Calculated properties

HISS predicts that V2Zr2CN3 (Cmmm, No. 65) has an average volume per atom of 10.6 Å^3/atom.
r²SCAN predicts that ZnCd4SeTe4 (I-4m2, No. 119) has an average volume per atom of 32.5 Å^3/atom.
LDA gives SnPtY (P6_3mc, No. 186) an average volume per atom of 21.1 Å^3/atom.
PBEsol gives AlIn2N3 (P6_3mc, No. 186) an average volume per atom of 13.8 Å^3/atom.
r²SCAN gives SnSi5 (I-4m2, No. 119) (at 1.5 GPa) an average volume per atom of 21.9 Å^3/atom.
r²SCAN gives alpha-quartz SiO2 (P3221) (at 8 GPa) an average volume per atom of 10.9 Å^3/atom. Experiment gives SiO2 (P3221) at ambient pressure a volume of 12.56 Å³/atom (diffraction).
PBEsol predicts that CaSrF4 (Cmmm, No. 65) has an average volume per atom of 17.4 Å^3/atom.
r²SCAN predicts that VZn7 (Fm-3m) has an average volume per atom of 13.9 Å^3/atom.